Calculations on FeCo2Si (space group No. 225) (-3.6% uniaxial strain along [001]) with HSE06 yield a D(E) averaged from about 0.2 eV below to about 0.2 eV above E_F of 0.114 states/eV per atom, a spin polarization ratio near the Fermi energy of 100 %, a highest spin moment of any atom of 3.302 Bohr magnetons, an elastic strain energy of 12.13 meV per atom and a uniaxial tensile stress (negative in compression) of -9.234 GPa. In experiments on unstrained FeCo2Si (L2_1 full Heusler, Fm-3m), the ordered moment is 2.6 μB (for Fe, 300 K, XMCD at L2). Calculations on TaNbV3 (space group Cm) with optB86b-vdW yield a D(E) averaged from about 0.2 eV below to about 0.2 eV above E_F of 1.547 states/eV per atom. With LDA, we obtain for VZrHf2N4 (space group No. 25) a D(E) averaged from about 0.2 eV below to about 0.2 eV above E_F of 0.465 states/eV per atom. Calculations on VMo3 (space group No. 63) with HSE06 yield a D(E) averaged from about 0.2 eV below to about 0.2 eV above E_F of 0.364 states/eV per atom. With r2SCAN+rVV10+SOC, we obtain for TaF4 (space group No. 139) (-1% biaxial strain in the (001) plane) a D(E) averaged from about 0.2 eV below to about 0.2 eV above E_F of 0.413 states/eV per atom, an elastic strain energy of 2.922 meV per atom and a direction-averaged in-plane stress σ_ip (positive for tension) of -3.748 GPa. With PBEsol, we obtain for Mo3Nb2Ti (space group No. 65) a D(E) averaged from about 0.2 eV below to about 0.2 eV above E_F of 0.894 states/eV per atom, a VRH shear modulus G of 75.87 GPa, a Hill Young's modulus E_H of 203.8 GPa, a direction-averaged ω_p of 6.896 eV, a direction-averaged ρλ of 6.844 10⁻¹⁶ Ω m² and a Poisson's ratio (Hill) of 0.343. Calculations on Ni4CdSc (space group No. 216) (+1% uniaxial strain along [001]) with r2SCAN yield a D(E) averaged from about 0.2 eV below to about 0.2 eV above E_F of 0.627 states/eV per atom, an elastic strain energy of 0.691 meV per atom and a uniaxial tensile stress (negative in compression) of 1.669 GPa. Calculations on Sn2Zr3HfN2 (space group No. 156) with mBEEF yield a D(E) averaged from about 0.2 eV below to about 0.2 eV above E_F of 0.398 states/eV per atom.